First-principles data

Within r²SCAN, In3Ag2Co2Sb3 (P3m1) (at 4 GPa) is found to have a unit cell dimension a of 4.149 Å, a lattice parameter c of 13.62 Å, a ρ_calc of 8.531 g/cm³, a ⟨dNN⟩ of 2.634 Å, a minimum distance from Ag to its nearest neighbors of 2.636 Å and a maximum first-shell Ag–neighbour separation r_max of 3.248 Å.
Within r²SCAN, Lu2 S1 Se2 (Immm, No. 71) (-1% [001] uniaxial strain) is found to have a unit cell dimension a of 3.897 Å, a b of 5.574 Å, a lattice parameter c of 11.89 Å, a ρ_calc of 6.941 g/cm³, a ⟨dNN⟩ of 2.732 Å and a minimum distance from Lu to its nearest neighbors of 2.700 Å.
As1 S3 Tl3 (R3m, No. 160) (-1.6% (0001) biaxial strain) was studied in GGA-PBEsol, where its unit cell dimension a equals 9.295 Å, its lattice parameter c equals 7.107 Å, its ρ_calc equals 7.347 g/cm³, its ⟨dNN⟩ equals 2.575 Å, its minimum distance from As to its nearest neighbors equals 2.271 Å and its maximum first-shell As–neighbour separation r_max equals 2.271 Å. In the lab, unstrained As1 S3 Tl3 (R3m) shows a = 9.571, c = 6.989 Å (single crystal, single-crystal diffraction). In the lab, unstrained As1 S3 Tl3 (ellisite, R3m) shows a density of 7.18 g/cm³ (calculated from X-ray cell).
bismuth iron oxide (P4mm, No. 99) was studied in r²SCAN+rVV10, where its unit cell dimension a equals 3.713 Å, its lattice parameter c equals 4.694 Å, its ρ_calc equals 8.026 g/cm³, its ⟨dNN⟩ equals 1.984 Å, its minimum distance from Fe to its nearest neighbors equals 1.834 Å and its maximum first-shell Fe–neighbour separation r_max equals 1.971 Å. In experiments on BiFeO3 (rhombohedral R3c), the density is 8.33 g/cm³ (powder, X-ray density, XRD Rietveld).
Within HSE, chalcopyrite-type CuPN2 is found to have a unit cell dimension a of 4.483 Å, a lattice parameter c of 7.622 Å, a ρ_calc of 5.313 g/cm³, a ⟨dNN⟩ of 1.757 Å, a minimum distance from N to its nearest neighbors of 1.637 Å and a maximum first-shell N–neighbour separation r_max of 1.637 Å. Experiment gives it a = 4.503, c = 7.616 Å (powder X-ray diffraction).
Within GGA-PBEsol, Cs3 K1 Rb2 S6 (Imm2, No. 44) is found to have a unit cell dimension a of 7.111 Å, a b of 14.93 Å, a lattice parameter c of 8.641 Å, a ρ_calc of 2.900 g/cm³ and a ⟨dNN⟩ of 2.723 Å.
Within GGA-PBEsol, Fe1 Mn1 Pd1 Rh1 (I-4m2, No. 119) (under 6 GPa pressure) is found to have a unit cell dimension a of 3.814 Å, a lattice parameter c of 7.032 Å, a ρ_calc of 10.39 g/cm³, a ⟨dNN⟩ of 2.594 Å, a minimum distance from Pd to its nearest neighbors of 2.594 Å and a maximum first-shell Pd–neighbour separation r_max of 2.697 Å.
Within GGA-PBEsol, B3 In1 N3 P1 (Amm2, No. 38) (under 6 GPa pressure) is found to have a unit cell dimension a of 2.593 Å, a b of 8.430 Å, a lattice parameter c of 9.055 Å, a ρ_calc of 3.696 g/cm³, a ⟨dNN⟩ of 1.555 Å and a minimum distance from In to its nearest neighbors of 2.184 Å.